## monoclinic ZrTe3 in No. 11, bromine substitutional on tellurium (site 3 of 3), 1 in 24
r²SCAN results
remark: doubtful: it includes the strain energy of another functional's geometry
substitutional energy: -1.00 eV

## orthorhombic Sn4As3Se in No. 65
SevenNet-0 (machine-learned potential) results
cell volume per atom: 25.2 Å³/atom

## tetragonal Zn2Hg2MgSe5 in No. 119, (1 0 0) facet, 8.3 Å film
PBEsol+D3(BJ) results
remark: doubtful: it includes the strain energy of another functional's geometry
specific surface energy: 0.53 J m-2

## monoclinic Pd2BaS4 in No. 11, antimony substitutional on sulfur (next to 1 S), 1 in 16
vdW-DF2 results
calculated HOMO-LUMO gap: 0.000 eV

## scheelite HfGeO4, arsenic substitutional on germanium, 12.5% As
r²SCAN results
total magnetic moment per cell: 1 Bohr magnetons
maximum local spin moment: 0.186 Bohr magnetons

## monoclinic Nb2PdSe6 in No. 12
LDA results
average DOS within approximately ±0.4 eV of the Fermi level: 0.250 states/eV per atom

## FeSi-type AlPt
r²SCAN results
cell volume per atom: 14.5 Å³/atom

## monoclinic ZnCd3Te3Se in No. 8
PET-OMat-S (machine-learned potential) results
cell volume per atom: 32.9 Å³/atom

## rhombohedral ReLi2O3 in No. 167
r²SCAN results
a: 4.986 Å
c: 14.83 Å
observed: a = 4.971, c = 14.788 Å (neutron powder diffraction)

## CuSn2SeS3 in R-3m
r2SCAN+D3(BJ)-ATM results
average DOS within approximately ±0.4 eV of the Fermi level: 0.356 states/eV per atom

## tetragonal Ta2ZrN in No. 129, carbon substitutional on nitrogen, 1 in 8
GGA-PBEsol results
substitutional energy: 1.73 eV

## B20 NiSi in P213, In substituting for Ni, 1 in 16
mBEEF results
average DOS within approximately ±0.4 eV of the Fermi level: 0.334 states/eV per atom

## cubic Cu3MoTe4 in No. 215, neutral vacancy on the tellurium sublattice, 32-atom cell
r²SCAN results
average DOS within approximately ±0.4 eV of the Fermi level: 0.593 states/eV per atom

## M-type TaGdO4 in No. 15, sulfur substitutional on oxygen (4-fold site), 1 in 16
r²SCAN results
remark: doubtful: it includes the strain energy of another functional's geometry
substitutional energy: 4.33 eV

## tetragonal CuBO2 in No. 122, (1 1 0) facet, 15.2 Å film
HSE results
calculated direct band gap: 3.046 eV

## monoclinic In2S5 in No. 12
r2SCAN0 results
calculated band gap Eg: 2.76 eV